When TlRhMo2O8 [P-3m1, No. 164] is calculated with r²SCAN, the field gradient Vzz (Tl) is -9.47 ×10²¹ V/m², the field gradient's asymmetry (Tl) is 0.00, the field gradient Vzz (Rh) is -0.81 ×10²¹ V/m², the field gradient's asymmetry (Rh) is 0.00, the field gradient Vzz (Mo) is 0.92 ×10²¹ V/m² and the field gradient's asymmetry (Mo) is 0.00.
We ran r2SCAN+rVV10 on C16H22STi [P-1, No. 2] and found that its formation energy is -0.1 eV per atom.
When YPd4Au3 [Pmma, No. 51] is calculated with r²SCAN, the computed band gap is 0.0 eV.
We ran r2SCAN+rVV10 on Na6MoBr12 [R-3, No. 148] and found that its energy above hull is 88 meV/atom, its cohesive energy is 2.84 eV/atom and its density is 3.49 g/cm³.
When RbCrO3Cl (rubidium chlorochromate) [P21/c, No. 14] is calculated with r2SCAN shifted to the HSE06 gap, the onset of direct absorption at 1 per μm is 4.40 eV, the computed onset above band gap is 0.01 eV, the onset of direct absorption at 10 per μm is 4.48 eV, the direct absorption at 589 nm is 0.00 per μm and the efficiency of an ideal solar cell 0.5 μm thick by direct absorption is 0.0 %.
When LaNi4Sn6 [Fmm2, No. 42] is calculated with r²SCAN, the colour CIELAB (L*) is 78, the colour CIELAB (a*) is 2, the colour CIELAB (b*) is 1 and the colour CIELAB (C*) is 2.
We ran HSE06 on FeNpO4 [P21/c, No. 14] and found that its computed least direct gap is 1.34 eV.
When petzite (Ag3AuTe2) is calculated with HSE06, the computed least direct gap is 0.63 eV, the computed band gap with spin-orbit coupling is 0.53 eV and the computed least direct gap with spin-orbit coupling is 0.58 eV. Experiment gives Ag3AuTe2 (I4132) a band gap of 0.58 eV (cubic petzite, powder, 300 K, UV-Vis-NIR diffuse reflectance).
We ran r²SCAN on MnAu4 [Immm, No. 71] and found that its plasma frequency is 6.82 eV, its rms Fermi velocity is 10.9 ×10⁵ m/s, its resistivity times mean free path is 12.1 ×10⁻¹⁶ Ω m², its lowest plasma frequency is 6.63 eV, its highest plasma frequency is 6.92 eV and its resistivity times mean free path along best axis is 11.7 ×10⁻¹⁶ Ω m².
We ran r²SCAN on V4Cr3Ni [Pmmm] and found that its resistivity times mean free path along worst axis is 14.9 ×10⁻¹⁶ Ω m² and its spin polarisation of current is 16 %.
When SrAs2O6 [P-31m, No. 162] is calculated with r²SCAN, the computed least direct gap is 4.68 eV.
When Sc3Pt4In [R-3m, No. 166] is calculated with r²SCAN, the electrons per atom (filled shells, In 5p) is 2.4 and the band centre from the Fermi level (filled shells, In 5p) is -3.63 eV.
We ran r²SCAN on Ba4Au [Pm-3m] and found that its bulk modulus is 15 GPa.
When YHfNi2Al4 [Amm2, No. 38] is calculated with r²SCAN, the absorption of a small sphere in water (400 to 700 nm) is 15 μm²/μm³ and the absorption of a small sphere in water (700 to 1350 nm) is 4.0 μm²/μm³.
We ran r2SCAN+U on AgNiCl2F3 [C2/c, No. 15] and found that its electrons per atom (filled shells, Ag 4d) is 9.1, its band centre from the valence band top (filled shells, Ag 4d) is -3.84 eV, its electrons per atom (filled shells, Ni 3d) is 8.1, its band centre from the valence band top (filled shells, Ni 3d) is -2.41 eV, its electrons per atom (filled shells, Cl 3p) is 5.4 and its band centre from the valence band top (filled shells, Cl 3p) is -1.83 eV.
We ran r2SCAN+rVV10 on C11H6AgNO4 [P-1, No. 2] and found that its volume is 10 Å³ per atom. Experimentally, C11H6AgNO4 (P-1) has a volume of 10.33 Å³/atom (293 K, diffraction).
We ran r²SCAN on KIr2As2 [I4/mmm, No. 139] and found that its absorption of a small sphere in water (400 to 700 nm) is 13 μm²/μm³ and its absorption of a small sphere in water (700 to 1350 nm) is 5.3 μm²/μm³.
When YSc2Te4 [C2/m, No. 12] is calculated with r2SCAN+rVV10, the interband ε2 (3 eV) is 6.9 and the interband ε2 (5 eV) is 7.4.
When Mg8PdAg2 [C2/m, No. 12] is calculated with r²SCAN, the field gradient Vzz (Pd) is 1.70 ×10²¹ V/m², the field gradient's asymmetry (Pd) is 0.93, the quadrupole coupling size (Pd) is 27.1 MHz, the highest NQR line (Pd) is 7.25 MHz, the field gradient Vzz (Ag) is 3.02 ×10²¹ V/m² and the field gradient's asymmetry (Ag) is 0.40.
When Tm2Ni3B6 [Cmmm] is calculated with r²SCAN, the absorption of a small sphere in water (400 to 700 nm) is 18 μm²/μm³ and the absorption of a small sphere in water (700 to 1350 nm) is 4.5 μm²/μm³.
We ran r²SCAN on PtSnP [P21/c, No. 14] and found that its mean Bader charge (Pt) is -0.71 e, its mean Bader charge (Sn) is 0.89 e and its mean Bader charge (P) is -0.18 e.
When Sr3In4Ge2 [C2/m, No. 12] is calculated with r²SCAN, the field gradient Vzz (Ge) is -11.7 ×10²¹ V/m², the field gradient's asymmetry (Ge) is 0.32, the quadrupole coupling size (Ge) is 55.3 MHz and the highest NQR line (Ge) is 9.14 MHz.
We ran r2SCAN shifted to the HSE06 gap on Bi2(SeO3)2(SeO4) [C2/c, No. 15] and found that its refractive index at 589 nm (along a) is 1.98, its refractive index at 589 nm (along b) is 2.04 and its refractive index at 589 nm (perpendicular to the ab plane) is 2.11.
When BaYTe2 [R-3m] is calculated with r2SCAN+rVV10, the shear modulus is 26.8 GPa, the Young's modulus is 67.9 GPa, the Poisson ratio is 0.27, the density is 5.75 g/cm³, the hydrostatic bulk modulus is 48.2 GPa and the universal anisotropy index is 2.3.